Computed values

At the HSE06@PBE level, Mo2Se3Te (space group P3m1, No. 156) shows a theoretical band gap of 1.00 eV. Experimentally, Mo2Se3Te (alloy, P63/mmc) has an optical gap of 1.42 eV (1 layer, photoluminescence peak).
According to rev-vdW-DF2, TaNbS4 (space group P-6m2, No. 187) (+2.4% biaxial strain in the (0001) plane, other dimensions held) has a theoretical band gap of 0.00 eV.
According to B3LYP, SnSSe (space group P2/m, No. 10) (+3% uniaxial strain along [001]) has a theoretical band gap of 1.63 eV. Experimentally, SnSSe (alloy, P-3m1) has a band gap of 1.59 eV (nanostructure, diffuse reflectance).
According to GW (G0W0@PBE), BN (space group Fmm2) has a theoretical band gap of 4.96 eV. In the lab, BN (phase not stated) shows a band gap of 6.4 eV (300 K, indirect).
According to PBEsol, Ti2TaVSe8 (space group Cmm2, No. 35) has a theoretical band gap of 0.00 eV.
At the r2SCAN level, zinc-blende HgSe (space group F-43m) (-0.75% biaxial strain in the (001) plane) shows a theoretical band gap of 0.00 eV. In experiments on unstrained HgSe (F-43m), the band gap is 0.0 eV (zero-gap material).
According to GW (G0W0@PBE), InAl2P3 (space group P3m1, No. 156) (-3.6% biaxial strain in the (0001) plane, other dimensions held) has a theoretical band gap of 1.50 eV.
According to LDA, inverse perovskite La3InN (-1% biaxial strain in the (001) plane) has a theoretical band gap of 0.00 eV.